Simulation summary

c-BP was studied in r2SCAN, where its lattice constant a equals 4.532 Å. Measurements on it find a = 4.538 Å (zinc blende, single crystal, 100 K, single-crystal XRD).

monoclinic ordered HgS0.5Se0.25Te0.25 in Cm was studied in PBEsol, where its lattice constant a equals 14.38 Å, its lattice constant b equals 4.314 Å, its lattice constant c equals 7.478 Å, its density equals 7.801 g/cm³, its mean distance to the nearest neighbour equals 2.593 Å and its β of the conventional cell equals 99.98 °.

A nanosheet of PdNb2S6 was studied in r2SCAN, where its lattice constant a equals 3.290 Å, its lattice constant b equals 18.24 Å and its height between the outermost atoms equals 3.631 Å.

Within PBE, rhombohedral In2CS in R3m is found to have a lattice constant a of 3.851 Å and a lattice constant c of 20.16 Å.

Within PBEsol, monoclinic ordered Hf0.5Zr0.5O2 in Pc is found to have a lattice constant a of 5.105 Å, a lattice constant b of 5.186 Å and a lattice constant c of 5.270 Å.

Within r2SCAN, rhombohedral LiNbO3 in R3c is found to have a lattice constant a of 5.137 Å and a lattice constant c of 13.89 Å. Measurements on LiNbO3 (R3c) find a = 5.147, c = 13.856 Å (trigonal, distorted ilmenite type, single crystal).

diamond-cubic Ge was studied in PBE, where its lattice constant a equals 5.757 Å, its density equals 5.056 g/cm³, its mean distance to the nearest neighbour equals 2.493 Å and its mean distance from Ge to its 4 nearest neighbours equals 2.493 Å. Experimentally, it has a = 5.657 Å (300 K) and a density of 5.32 g/cm³ (fcc, 293 K).

The P_C defect in trigonal Si3C in P3m1 (substitution level 1/9) was studied in PBEsol, where its lattice constant a equals 3.434 Å, its lattice constant c equals 5.894 Å, its mean distance from the doped site to its 4 nearest neighbours equals 2.332 Å and its change in volume per atom equals 3.807 %.